Calculated properties

titanium dioxide(B) (space group C2/m, #12)
functional: MS2
remark: doubtful: it includes the strain energy of another functional's geometry
E_form: -3.13 eV per atom
experiment: TiO2 (tetragonal (γ)): formation enthalpy = -944 kJ/mol (298 K)

HgPbSSe (space group R3m, #160)
functional: DFT (LDA)
theoretical lowest direct band-gap energy E_dir: 0.755 eV

Cl8TaY (space group P2, #3)
functional: PBE+D3(BJ)
volume: 27.9 A^3/atom

Cl9K3Sb2 (space group P321, #150), +3% (0001) biaxial strain, out-of-plane dimension fixed
functional: DFT-r2SCAN
electron band mass: 1.00 m_0

C6Cd (space group P6/mmm, #191)
functional: DFT-PBE
remark: without LO-TO splitting
top zone-centre optical mode: 1493 cm⁻¹

AlCuNi (space group F-43m, #216), at the lattice parameters of RuCuAl
functional: DFT (LDA)
magnetization M: 0.00 μB per atom

Y2ScIn3N6 (space group C2)
functional: DFT-HSE06
theoretical electronic band gap: 2.34 eV

H2O (space group P42nm), +1.2% uniaxial strain along [001]
functional: rev-vdW-DF2
theoretical lowest direct band-gap energy E_dir: 5.500 eV
experiment: unstrained H2O (ice, P63/mmc): optical gap = 7.4 eV (ultraviolet absorption edge)

CuGeMg2O4 (space group Cm, #8), under uniaxial strain of +1.5% in the [001] direction
functional: r2SCAN+rVV10
DOS within ~0.2 eV of EF: 0.329 states/eV per atom

In2N5Sc2Y (space group Immm, #71), (100)-plane biaxial strain: -2%
functional: DFT-PBEsol
cell length a: 3.325 angstrom
unit-cell edge length b: 4.581 angstrom
unit cell dimension c: 15.83 angstrom
mass density: 6.593 g/cc
average nearest-neighbor distance ⟨dNN⟩: 2.263 angstrom
shortest center-to-vertex distance in the N coordination polyhedron: 2.233 angstrom

NiPtV (space group Imm2, #44), (010)-plane biaxial strain: -1.2%
functional: DFT-PBE
theoretical electronic band gap: 0.00 eV

CuF4Ga (space group Cmmm, #65)
functional: r2SCAN+D4
remark: doubtful: it includes the strain energy of another functional's geometry
E_form: -2.22 eV per atom

yttrium borate (space group Pnma, #62), under 3 GPa pressure
functional: PET-OMat-S (machine-learned potential)
volume: 10.7 A^3/atom
experiment: YBO3 (Cmcm) at ambient pressure: volume = 10.89 Å³/atom (diffraction)

HgCdSSe (space group Pmm2)
functional: DFT-r2SCAN
volume: 27.4 A^3/atom

AsCa4Sn (space group I4mm, #107)
functional: DFT-r2SCAN
theoretical electronic band gap: 0.00 eV

Ag6AuPd (space group P4/mmm, #123), under uniaxial strain of -2% in the [001] direction
functional: DFT-r2SCAN
mean lateral strain ε_lat: 0.906 %

demicheleite-(I) (BiSI) (space group Pnma), -1.5% uniaxial strain along [010]
functional: PBE0@PBE
theoretical lowest direct band-gap energy E_dir: 3.147 eV
experiment: unstrained BiSI (Pnma): smallest direct gap = 1.63 eV (room-temperature photoluminescence peak)

ordered CdS0.5Se0.5 (space group P3m1, #156)
functional: Stillinger-Weber (force field)
arithmetic mean of the Voigt and Reuss shear moduli: 35.89 GPa
Young's modulus (Voigt–Reuss–Hill average): 89.05 GPa
c11: 107.1 GPa
c12: 34.47 GPa
c13: 30.08 GPa
c33: 111.5 GPa

AlBSb2, sheet
functional: PBE+D3
mean 2D Young's modulus: 56.23 N/m

AuCu (space group Pm-3m, #221)
functional: PET-OMAD-S (machine-learned potential)
volume: 14.1 A^3/atom
experiment: AuCu (P4/mmm): volume = 14.39 Å³/atom (diffraction)

alpha-quartz silica, under uniaxial strain of -1% in the [0001] direction
functional: HSE06@PBE
theoretical lowest direct band-gap energy E_dir: 7.992 eV
experiment: unstrained SiO2 (P42/mnm): optical gap = 8.75 eV (single crystal, 290 K, optical absorption threshold)

Ba2SbI (space group P4/mmm), +0.8% biaxial strain in the (001) plane
functional: LDA+SOC
DOS within ~0.2 eV of EF: 0.179 states/eV per atom

Ge3Si4Sn5 (space group P3m1, #156), under uniaxial strain of -3% in the [1-100] direction
functional: GFN1-xTB (tight binding)
ΔE vs. the undeformed cell: 4.294 meV per atom
σ_uniaxial (tensile > 0): -1.597 GPa

Ca2N2W (space group C2/m, #12), (100)-plane biaxial strain: +1.5%
functional: SevenNet-0 (machine-learned potential)
volume: 17.1 A^3/atom

MgPbSeTe (space group P3m1, #156)
functional: DFT-HSE06
theoretical lowest direct band-gap energy E_dir: 2.000 eV

germanium carbide (space group R3m, #160)
functional: DFT-r2SCAN
volume: 11.9 A^3/atom

KLiTe (space group P4/nmm), +1.5% biaxial strain in the (001) plane
functional: r2SCAN+D3(BJ)
ΔE vs. the undeformed cell: 1.598 meV per atom
mean biaxial stress (tension positive): 0.588 GPa

Sb2SSeI2 (space group Pmn21), +1.2% uniaxial strain along [010]
functional: MACE-MPA-0+D3(BJ) (machine-learned potential)
ΔE vs. the undeformed cell: 0.351 meV per atom
σ_uniaxial (tensile > 0): 0.302 GPa

half-Heusler MnPdSb
functional: PET-OMat-S (machine-learned potential)
remark: without LO-TO splitting
top zone-centre optical mode: 187 cm⁻¹

F3La4N3 (space group P2/m, #10)
functional: PET-MAD-S 1.6 (machine-learned potential)
E_form: -2.66 eV per atom

HfSiC2 (space group P3m1)
functional: SevenNet-l3i5 (machine-learned potential)
c44: 25.81 GPa
Poisson's ratio (Hill): 0.358
polycrystalline longitudinal sound velocity: 5.725 km/s
transverse acoustic velocity vT in polycrystalline form: 2.693 km/s
Debye temperature from elastic constants: 381.0 K

N2NbZr (space group P4/mmm, #123)
functional: DFT-r2SCAN
volume: 11.4 A^3/atom